Calculated properties

We ran DFT (PBEsol) on the (11-20) surface of EuGe2-type CaSi2 (P-3m1) (7.8 Å film) and found that its electron work function is 3.89 eV.
When a (11-20) film of CsBiF6 (about 8 Å thick, with Br for the outermost F) is calculated with DFT (PBEsol), the CBM depth below vacuum is 5.74 eV.
We ran PBE+D3 on CSi3 (R3m) (remark: doubtful) and found that its near-Fermi-level density of states (DOS, window half-width ≈ 0.4 eV) is 0.198 states/eV per atom.
When Ge2Bi2Te5 (Cm) is calculated with DFT (PBEsol), the calculated band gap is 0.25 eV.
When In2GaP2As (Imm2) is calculated with DFT (PBEsol), the volume per atom is 24.4 A^3/atom.
When TiCrN2 (P-6) is calculated with DFT (PBEsol), the volume per atom is 9.2 A^3/atom.
We ran SevenNet-l3i5+D3(BJ) (machine-learned potential) on La3YO4I4 (I4mm) and found that its B0 is 31 GPa.
When the point defect Hg_Sr in rock-salt SrTe (Fm-3m) (on 1 of 16 sublattice sites) is calculated with HSE06@PBE (remark: doubtful), the calculated largest eigenvalue gap in the neighborhood of the Fermi level is 1.252 eV. Measurements on undoped SrTe (Fm-3m) find a smallest direct gap of 3.6 eV (optical spectroscopy).
When the (100) surface of TaNiAl2 (I-4m2) (5.6 Å film) is calculated with DFT-LDA, the average nearest-neighbor distance is 2.566 Å, the z_max − z_min of the slab's atomic positions is 3.984 Å and the shortest interatomic contact is 2.496 Å.
When GeHf2O6 (C222) is calculated with DFT (PBEsol), the me* is 0.63 m_e.
We ran rSCAN on a nanosheet of ScGeSbTe4 (R3m) (2L) (remark: doubtful) and found that its ionisation energy is 4.76 eV.
We ran SevenNet-0+D3(BJ) (machine-learned potential) on the (100) surface plane of Ca4AsSbO (I4mm) (t_film = 9.1 Å) and found that its γ_surf is 0.89 J m⁻².